DFT results

Within r2SCAN+D3(BJ), the (001) surface of ordered In0.75Ga0.25Bi (No. 121) (9.8 Å thick layer) (remark: doubtful) is found to have a density of states within about 0.2 eV of the Fermi level of 0.151 states/eV per atom. triiron silicide (Fe3Si) (No. 225) was studied in BLYP, where its net magnetic moment equals 1.24 μB/atom. When it is measured, the saturation moment per atom is 1.21 μB (D0_3 (AlFe3 type), 6.5 K). Within DFT (PBE), the point defect C_N in ordered W0.5Mo0.5N (No. 194) (on 1 of 16 sublattice sites) is found to have a density of states within about 0.4 eV of the Fermi level of 0.367 states/eV per atom. The (11-20) surface of ScGaN2 (R-3m) (6.2 Å film) was studied in MACE-MPA-0 (machine-learned potential), where its surface energy equals 1.74 J/m2. Li2TeO3 (C2/c) was studied in MACE-MPA-0+D3(BJ) (machine-learned potential), where its volume equals 13.2 Å³/atom. Experiment gives Li2TeO3 (C2/m) a volume of 27.53 Å³/atom (diffraction). The point defect In_Zn (site 5 of 6) in Zn6S5Te (No. 8) (on 1 of 12 sublattice sites) was studied in DFT (PBE), where its lattice constant a equals 20.79 Å, its lattice constant b equals 3.981 Å, its lattice constant c equals 6.871 Å, its mean distance from the doped site to its 4 nearest neighbours equals 2.661 Å and its change in volume per atom equals 3.709 %. Within HSEsol, zinc silicate-II is found to have a calculated widest gap near the Fermi level of 4.621 eV and a calculated gap between filled and empty levels of 4.621 eV. Measurements on Zn2SiO4 (willemite, R-3) find a band gap of 5.4 eV. Within DFT (PBEsol), the point defect Ge_Al (next to 10 Al and 2 Ni) in nickel trialuminide (NiAl3) (No. 65) (on 1 of 24 sublattice sites) is found to have a lattice constant a of 5.209 Å, a lattice constant b of 7.519 Å, a lattice constant c of 2.842 Å, a mean distance from the doped site to its 12 nearest neighbours of 2.721 Å and a change in volume per atom of 0.181 %. Within PET-OMat-S (machine-learned potential), HfZr7C5N3 (No. 8) is found to have a shear modulus (Hill average) of 162.2 GPa, a Young's modulus (Hill average) of 393.0 GPa, a highest zone-centre vibration of the computed cell of 646.5 cm⁻¹, an energy of mixing from HfZr7N8 and HfZr7C8 in the C2/m structure of -53.98 meV/atom, a Poisson's ratio (Hill average) of 0.211 and a longitudinal speed of sound in a polycrystal of 7.664 km/s. The (11-20) surface of Na3Cl2Br (No. 187) (6.0 Å thick layer) was studied in PBEsol+D3, where its ionization energy equals 5.92 eV. K2NaAlAsP (No. 46) was studied in DFT (PBE), where its formation energy equals -0.57 eV/atom. The (10-10) surface of WZ indium phosphide (3.6 Å thick layer) was studied in PBE+D3, where its calculated band gap equals 1.72 eV. As measured, InP (P63mc) has a band gap of 1.42 eV (nanostructure, 300 K, photoluminescence). Within DFT (PBEsol), the (111) surface of strontium cobalt hydride (Sr2CoH6) (No. 225) (8.6 Å thick layer) is found to have a density of states within about 0.2 eV of the Fermi level of 0.259 states/eV per atom. The (010) surface of Ge3SSeTe (No. 8) (4.0 Å thick layer) was studied in PW91, where its calculated smallest direct gap equals 1.152 eV. The (100) surface of alpha-potassium bifluoride (No. 140) (14.0 Å thick layer) was studied in r2SCAN meta-GGA, where its distance between the film's outermost nuclei equals 12.71 Å and its shortest distance between two atoms equals 1.066 Å. Within PET-OMat-S (machine-learned potential), a neutral Pt vacancy in PtFe (C2/m) (32-atom cell, Fe-rich) is found to have a formation energy of 1.75 eV. The (001) surface of rock-salt SrS (Fm-3m) (17.7 Å film) was studied in DFT-LDA, where its electron affinity equals 2.57 eV. Within DFT (PBEsol), the (11-20) surface of Ti2CO (No. 166) (7.5 Å thick layer) is found to have a density of states within about 0.2 eV of the Fermi level of 0.456 states/eV per atom. Within DFT-LDA, the point defect Ta_Zr in zirconium diselenide (ZrSe2) (No. 14) (12.5% Ta substitution) (remark: doubtful: the moment doesn't fit the electron count, so bands are partly filled on this k-mesh) is found to have a net spin moment of the cell of 0.560 μB and a largest spin moment on one atom of 0.241 μB. Within HSE06 hybrid DFT, the neutral point defect V_O (site 5 of 5) in lead titanium tin oxide (Pb2TiSnO6) (No. 38) (30-atom simulation cell) is found to have a calculated widest gap near the Fermi level of 2.979 eV and a calculated gap between filled and empty levels of 2.979 eV. The (100) surface of HfSnO4 (Cmmm) (13.6 Å film) was studied in DFT-LDA, where its electron affinity equals 6.43 eV. Within vdW-DF-C09, the neutral point defect H_i in PtSSe (No. 164) (24-atom simulation cell) is found to have a density of states within about 0.4 eV of the Fermi level of 0.239 states/eV per atom. A nanosheet of hafnium tin sulfide (HfSn4S10) (No. 12) (thickness 1 layer) was studied in r2SCAN+rVV10 (remark: doubtful: it includes the strain energy of another functional's geometry), where its cleavage energy equals 0.37 J/m2. titanium disulfide (TiS2) (No. 122) was studied in HSE03, where its calculated smallest direct gap equals 2.455 eV. Cd2Zn3S4Se (No. 160) was studied in DFT (PBE), where its mean electron effective mass equals 0.13 m_e. Within DFT (PBEsol), the point defect Fe_Mn in rutile-type manganese(II) fluoride (on 1 of 8 sublattice sites) is found to have a net spin moment of the cell of 1 μB and a largest spin moment on one atom of 4.415 μB. Within PBEsol+D3(BJ), CdCl2 (R-3m) (remark: doubtful: it includes the strain energy of another functional's geometry) is found to have a formation energy of -1.18 eV/atom. Experimentally, it has a formation enthalpy of -391 kJ/mol (298 K, thermochemical tables). W3Ge2Si4 (C2/m) was studied in DFT (PBE) (remark: without LO-TO splitting), where its highest zone-center phonon frequency equals 416 cm-1. Within DFT (PBE), GeSnSi2O8 (Immm) is found to have a volume of 9.6 Å³/atom. Within GFN1-xTB (tight binding), CuAu-ordered InGaP2 (P-4m2) is found to have a volume of 24.1 Å³/atom. The (100) surface of ZnTeO4 (No. 62) (14.6 Å thick layer) was studied in revPBE (remark: doubtful: it includes the strain energy of another functional's geometry), where its surface energy equals 0.95 J/m2. Within r2SCAN meta-GGA, the (100) surface of sodium lithium gallium telluride (NaLiGa2Te4) (No. 82) (6.8 Å thick layer) (remark: doubtful: it includes the strain energy of another functional's geometry) is found to have a surface energy of 0.34 J/m2.